Calculated properties

formula; space group; case; experiment; functional; remark; result
Ti₆TeS; Pm; -; -; DFT-LDA; -; DOS near E_F (about ±0.4 eV) 0.923 states/eV per atom
Au₅Ag₃Ti₄; I4mm; I4mm order with 30% unlike pairs; -; DFT (PBEsol); -; "DOS near E_F (about ±0.4 eV) 0.431 states/eV per atom; E − E(Imm2 ordering) 58.23 meV atom⁻¹"
CuCrO4; Cmcm; +1.6% uniaxial strain along [100]; -; r2SCAN meta-GGA; doubtful: this method may have relaxed the cell to another structure than the given one; DOS near E_F (about ±0.4 eV) 0.291 states/eV per atom
Ag3CuBr8; R-3m; -; -; r2SCAN meta-GGA; -; DOS near E_F (about ±0.4 eV) 0.876 states/eV per atom
ZnMgRu₂Cr; Pmmn; +2.25% biaxial strain in the (100) plane; -; optB86b-vdW; -; DOS near E_F (about ±0.4 eV) 0.851 states/eV per atom
SnVW₂Te₈; P3m1; -; -; DFT-LDA; -; "DOS near E_F (about ±0.4 eV) 0.606 states/eV per atom; spin polarization P close to the Fermi level 3.37 %; largest on-site spin moment 0.501 Bohr magnetons"
C₁₀H₆Cl₂AuI₄N₂; P-1; -3% biaxial strain in the (001) plane, other dimensions held; -; rVV10; -; DOS near E_F (about ±0.4 eV) 0.113 states/eV per atom
Ti4Ag3AuGa8; I4/mmm; -; -; DFT (PBEsol); -; DOS near E_F (about ±0.4 eV) 0.455 states/eV per atom
Zr₃S₂Se₂Te₂; P3m1; P3m1 order with 18% unlike pairs; -; r2SCAN+D3(BJ); -; DOS near E_F (about ±0.4 eV) 0.390 states/eV per atom
TiSn3S7Te; P3m1; +1.2% uniaxial strain along [11-20]; -; r2SCAN+rVV10; doubtful: the average over energy may be far from the value at the Fermi level itself, and can even change the other way; DOS near E_F (about ±0.4 eV) 0.268 states/eV per atom
Co5Al6; Immm; -; -; PBEsol+SOC; -; DOS near E_F (about ±0.4 eV) 0.465 states/eV per atom
C4N5Te3; P-1; at 4.5 GPa; -; PBEsol+D3; -; DOS near E_F (about ±0.4 eV) 0.185 states/eV per atom
Ga₂B₄N₅As; P3m1; on the lattice of Ga2B4N5P; -; OFR2; -; DOS near E_F (about ±0.4 eV) 0.231 states/eV per atom
CdSn2S3; Cmcm; -; -; r2SCAN+rVV10; -; "DOS near E_F (about ±0.4 eV) 0.067 states/eV per atom; E − E(I4/mmm ordering) 4.359 meV atom⁻¹"
PbAlFe₁₄; Cmmm; -; -; WC; -; "DOS near E_F (about ±0.4 eV) 0.968 states/eV per atom; spin polarization P close to the Fermi level -2.05 %; largest on-site spin moment 2.290 Bohr magnetons"
Zn₃Mn₂Zr; P4/mmm; -3% biaxial strain in the (001) plane, other dimensions held; -; r2SCAN meta-GGA; -; "DOS near E_F (about ±0.4 eV) 0.480 states/eV per atom; largest on-site spin moment 3.786 Bohr magnetons; energy relative to the unstrained structure 19.16 meV atom⁻¹; mean in-plane stress (negative in compression) -7.022 GPa"
Mo₁₅Ta; Pm-3m; +1.5% biaxial strain in the (001) plane; -; HSE12; -; "DOS near E_F (about ±0.4 eV) 0.401 states/eV per atom; mean in-plane stress (negative in compression) 8.510 GPa"
IrFeCaGe₂; F222; I-4m2 order; -; EV93; -; "DOS near E_F (about ±0.4 eV) 0.749 states/eV per atom; spin polarization P close to the Fermi level -38.82 %; largest on-site spin moment 1.938 Bohr magnetons"
NbTa₂TiO₈; C222; -; -; r2SCAN meta-GGA; -; DOS near E_F (about ±0.4 eV) 0.382 states/eV per atom
Cu₄Pd; P4₂/m; -; -; r2SCAN meta-GGA; -; DOS near E_F (about ±0.4 eV) 0.299 states/eV per atom
Bi₂AgPd₉; P4/mmm; at 4 GPa; -; r2SCAN+SOC; -; DOS near E_F (about ±0.4 eV) 0.598 states/eV per atom
TiMoSi6C8; R3m; at 5 GPa; -; GFN1-xTB (tight binding); -; DOS near E_F (about ±0.4 eV) 0.377 states/eV per atom
ZnPtRuTi; I-4m2; on the lattice of TiCoPtZn; -; HSEsol; -; DOS near E_F (about ±0.4 eV) 0.095 states/eV per atom
Pd₃Co; Pmmn; spins up-down-up-down; Pd3Co (alloy, Fm-3m): ordered moment 2 μB (for Co, neutron diffuse scattering); r2SCAN-L; -; "DOS near E_F (about ±0.4 eV) 1.328 states/eV per atom; largest on-site spin moment 2.146 Bohr magnetons; E − E(parallel-spin start) 155.9 meV per Co atom"